Calculated properties

When CaZr4(PO4)6 (R-3) is calculated with HSE06, the calculated smallest direct gap is 6.22 eV and the calculated energy gap including spin-orbit interaction is 6.20 eV.
We ran HSE06 on CuS6Br2 (P-1) and found that its calculated smallest direct gap is 1.55 eV.
We ran HSE06 on beta-MgMoO4 (C2/m) and found that its calculated smallest direct gap is 5.23 eV and its calculated energy gap including spin-orbit interaction is 5.20 eV. Measurements on it find an optical gap of 4.97 eV (the energy at which the edge's Urbach tails converge, from 100 to 500 K, by optical absorption, on a single crystal) and a band gap of 4.97 eV (single crystal, optical absorption edge).
We ran HSE06 on C11H8FNO (P-1) and found that its calculated smallest direct gap is 3.51 eV and its calculated energy gap including spin-orbit interaction is 3.41 eV.
We ran r²SCAN+U on RbTlUBr6 (P-31c) and found that its calculated smallest direct gap is 1.73 eV and its calculated energy gap including spin-orbit interaction is 1.41 eV.
When C12H16OSe2 (P-1) is calculated with HSE06, the calculated smallest direct gap is 3.91 eV and the calculated energy gap including spin-orbit interaction is 3.87 eV.
We ran HSE06 on Ag2AsHSe4 (P1) and found that its calculated smallest direct gap is 1.49 eV and its calculated energy gap including spin-orbit interaction is 1.37 eV.
We ran r2SCAN on K4AgF5 (I4/m) and found that its calculated smallest direct gap is 3.41 eV.